Within PBEsol+D3(BJ), C2H8ClNOSi in P-1 (remark: doubtful: it includes the strain energy of another functional's geometry) is found to have an energy of formation of -0.36 eV/atom.
Within WC, monoclinic MgCdAgInS4 in Cm (+5.4% shear strain between [001] and [010]) is found to have a calculated band gap of 0.32 eV.
Measurements on TiSi2 (Fddd) find a volume of 14.14 Å³/atom (diffraction). C54 TiSi2 in Fddd was studied in BLYP, where its volume equals 15.1 Å³/atom.
orthorhombic intermetallic Ti6CrOsRu4 in Immm was studied in HSE06, where its calculated band gap equals 0.00 eV.
trigonal Lu3Cu3SeS5 in P31m was studied in r²SCAN+D4, where its mean electron mass equals 0.72 m_e.
Within MACE-MPA-0 (machine-learned potential), tetragonal intermetallic Zr2Co2Sn in P4/mbm (+3% uniaxial strain along [001], other dimensions held) is found to have an energy relative to the unstrained cell of 7.146 meV/atom and a uniaxial stress, positive in tension of 4.220 GPa.
Within SOGGA11, M-type LuTaO4 in C2/c (+1% biaxial strain in the (001) plane, other dimensions held) is found to have a calculated band gap of 4.45 eV.
Within HSE06, tetragonal Ag2MgSiO4 in I-4 (at 8 GPa) is found to have a lattice constant a of 4.895 Å, a lattice constant c of 8.179 Å, a density of 5.628 g/cm³, a mean distance to the nearest neighbour of 1.835 Å, a shortest distance from Mg to its first shell of neighbours of 1.905 Å and a longest distance from Mg to its first shell of neighbours of 1.905 Å.